DFT results

| Formula | Symmetry | Functional | Average volume per atom [Å^3/atom] | experiment |
|---|---|---|---|---|
| Cu3I2Cl | Cc | HSE06+D3 | 23.9 | - |
| LuAlF6 | Imma | DFT-r2SCAN | 18.4 | - |
| GdPd2Si2 (gadolinium palladium silicide) | I4/mmm | DFT-PBE | 17.4 | - |
| TiTaN (titanium tantalum nitride) | P31m | DFT-r2SCAN | 12.7 | - |
| Ba2FeSiO6 | P21 | DFT-r2SCAN | 16.5 | - |
| Ba2ZnB6O12 | R-3 | DFT-r2SCAN | 11.4 | Ba2ZnB6O12 (P-1): volume = 12.31 Å³/atom (diffraction) |
| Cu-Au-Sn compound CuAuSn2 | P-3m1 | DFT-r2SCAN | 20.7 | - |
| Na-Hg compound Na3Hg2 | P42/mnm | DFT-PBE | 28.5 | volume = 27.57 Å³/atom (193 K, diffraction) |
| Ca2Mn2AsCl5 | R-3m | r2SCAN+U+rVV10 | 24.8 | - |
| K2CrBr4 (potassium chromium bromide) | P4/mmm | r2SCAN+rVV10 | 33.4 | - |
| Ca(H2PO4)2·H2O | P-1 | r2SCAN+rVV10 | 10.2 | volume = 10.47 Å³/atom (diffraction) |
| VBr4 (vanadium tetrabromide) | P2/m | r2SCAN+rVV10 | 27.5 | - |
| CsOs2P2 (cesium osmium phosphide) | I4/mmm | DFT-r2SCAN | 22.8 | - |
| Ba3ZnON2 | P4/mmm | DFT-r2SCAN | 22.1 | - |
| Fe3Cl7 | P1 | r2SCAN+U+rVV10 | 22.3 | - |
| Cu-Ga compound Cu3Ga | Pm-3m | DFT-r2SCAN | 12.1 | - |
| Hf3Ru3Ge2P | P-62m | DFT-r2SCAN | 15.8 | - |
| Cs2Cr3SnO12 (cesium chromium tin oxide) | R32 | DFT-r2SCAN | 16.8 | - |
| PtRh2O4 (platinum rhodium oxide) | Pmmn | DFT-r2SCAN | 11.6 | - |
| Lu2AuO2Br3 | P-1 | DFT-r2SCAN | 24.8 | - |
| La2Sb (lanthanum antimonide) | I4/mmm | DFT-PBE | 32.9 | volume = 32.32 Å³/atom (diffraction) |
| Rb2TiF6 | P-3m1 | r2SCAN+U | 16.0 | - |
| Hf3PtN (hafnium platinum nitride) | P4/nmm | DFT-r2SCAN | 16.4 | - |
| Cs2IBr | R-3m | DFT-r2SCAN | 53.7 | - |